Simulation summary

* NbRhGa2 [P4/mmm]: r2SCAN principal component of the electric field gradient at the niobium site 6.07 ×10²¹ V/m², EFG asymmetry parameter η at the Nb site 0.00, Nb quadrupolar coupling constant C<sub>Q</sub> (absolute value) 47.0 MHz, highest-frequency Nb NQR line 7.83 MHz, principal component of the electric field gradient at the rhodium site 4.17 ×10²¹ V/m², EFG asymmetry parameter η at the Rh site 0.00
* Pd<sub>12</sub>Pt<sub>3</sub>Cu [P4/mmm]: r2SCAN+SOC local orbital moment on Cu for spin quantisation along the c axis 0.010 Bohr magnetons, orbital moment per Cu atom (M ∥ a) 0.009 Bohr magnetons
* Ba3CuSb2O9 [C2/m]: r2SCAN+U ⟨V<sub>Bader</sub>⟩(Ba) 21.2 Å3, ⟨V<sub>Bader</sub>⟩(Cu) 8.9 Å3, ⟨V<sub>Bader</sub>⟩(Sb) 8.9 Å3, ⟨V<sub>Bader</sub>⟩(O) 12.7 Å3
* C12H12O4 [P21]: r2SCAN+rVV10 b-axis hole mass m<sub>h</sub>,b 2.2 m0, hole effective mass along the a axis 2.4 m0
* Te<sub>3</sub>Se [Im-3m]: r2SCAN+rVV10 elastic constant C<sub>11</sub> 102 GPa, elastic constant C<sub>12</sub> 42.0 GPa, elastic constant C<sub>44</sub> 2.4 GPa
* CoSc<sub>2</sub>IrO<sub>8</sub> [Cmmm]: r2SCAN+U calculated E<sub>g</sub> 0.00 eV
* Pd<sub>5</sub>B<sub>2</sub> [C2/c]: r2SCAN ⟨V<sub>Bader</sub>⟩(Pd) 14.6 Å3, ⟨V<sub>Bader</sub>⟩(B) 6.8 Å3
* Ca2CrVO6 [P21/c]: r2SCAN mean atomic spin moment of chromium including its induced spin density 2.89 Bohr magnetons
* Lu2NiMnO6 [P21/c]: HSE06 calculated minimum direct band gap 3.39 eV [experimental value: band gap 1.56 eV (UV-visible absorption)]
* RbTaTe<sub>3</sub> [P6<sub>3</sub>/mmc]: r2SCAN+rVV10 V/N 34.1 A^3/atom
* AuGaSn [P-1]: r2SCAN L* value 87, CIELAB red-green coordinate a* -1, yellowness (b*) 0.00, colour coordinate C* (CIELAB) 1
* C<sub>10</sub>H<sub>11</sub>AuIN<sub>3</sub> [P-1]: r2SCAN+rVV10 electron DOS mass m<sub>de</sub> 4.8 m0, effective DOS N<sub>c</sub> (T = 300 K) 2.6e+20 cm⁻³, energy separation to the next conduction band 0.32 eV, hole mass 0.84 m0, density of states effective mass of holes 3.0 m0, effective valence band density of states (300 K) 1.3e+20 cm⁻³
* Zn16Al13 [I-43m]: r2SCAN mean Bader charge on zinc atoms -0.32 e, mean Bader charge on aluminum atoms 0.40 e
* Sc<sub>3</sub>MnGa<sub>2</sub> [Cmmm]: r2SCAN μ<sub>0M</sub> 0.30 T, degree of spin polarisation at the Fermi energy -33 %
* Sr<sub>2</sub>RhCu [R3m]: r2SCAN+rVV10 (remark: metallic, and in good metals electrons carry most of the heat) Pugh ratio (K/G) 2.38, longitudinal elastic wave velocity (v<sub>l</sub>) 3.12 km/s, transverse wave speed c<sub>T</sub> 1.62 km/s, average sound velocity 1.81 km/s, θ<sub>D</sub> 173 K, glass limit of κ<sub>lat</sub> 0.36 W/mK
* SrSn2Se3 [P-3m1]: r2SCAN+rVV10 splitting of the top two valence bands 1.59 eV